DFT results

According to r²SCAN, Ta2Nb4CN2 (C2) has a formation energy of -0.94 eV/atom.
At the optB86b-vdW level, 1T-PtTe2 (-1% uniaxial strain parallel to [11-20]) shows a volume of 25.0 Å³/atom. Measurements on unstrained PtTe2 (P-3m1) find a volume of 24.43 Å³/atom (diffraction).
According to GGA-PBEsol, ordered AlP0.625Sb0.375 (Pm) ((010) plane strained biaxially by +0.75%) has a calculated smallest direct gap of 0.395 eV.
According to r²SCAN, ZrTiAg (I4mm) (+2% uniaxial strain parallel to [100]) has a volume of 19.3 Å³/atom.
At the AM05 level, MgCd2Bi2 (P-3m1) shows a density of states within about 0.2 eV of the Fermi level of 0.296 states/eV per atom.
According to HSE, Cd5Hg2S6Se (Imm2) (+1% uniaxial strain parallel to [100]) has a calculated band gap of 1.22 eV.
At the MACE-MPA-0 (machine-learned potential) level, SrCaS2O8 (P-3m1) shows a lowest optical phonon at the zone centre (negative if imaginary) of -77.53 cm⁻¹.
According to GGA-PBEsol, AlSe (Immm) has a calculated band gap of 0.00 eV.
According to GGA-PBEsol, monoclinic BaCO3 (P21/m) has a bulk modulus of 52 GPa. In the lab, BaCO3 (Pnma) shows a bulk modulus of 48 GPa (powder, high-pressure X-ray diffraction).
At the mBEEF level, Rb2Li2PtO4 (C2/m) (remark: doubtful: the cell isn't fully relaxed) shows a hole mass (harmonic mean over directions) of 3.110 m_e.
According to PET-MAD-S 1.6 (machine-learned potential), GaAl2As2Sb (I-4m2) has a formation energy of -0.41 eV/atom.
According to N12, KLiO (Cmce) (shear strain of +1.5% between the [100] and [010] directions) has a mean electronic relative permittivity of 2.964 and a long-wavelength refractive index (mean over directions) of 1.722.
According to PET-OMat-S (machine-learned potential), AgCu2AlO4 (I-42m) has a bulk modulus of 108 GPa.
According to SevenNet-0+D3(BJ) (machine-learned potential), Cs3Rb2LiSb2 (R-3m) has a formation energy of -0.41 eV/atom.
At the MACE-MPA-0 (machine-learned potential) level, Hg3STe2 (C2) (remark: without LO-TO splitting) shows a highest zone-center phonon of 312 cm-1.
At the TASK level, TeO3 (R-3c) (+0.8% uniaxial strain along [0001]) shows a calculated band gap of 2.32 eV. Measurements on unstrained TeO3 (VF3-type rhombohedral (phase I, beta-TeO3), R-3c) find a band gap of 3.25 eV (powder).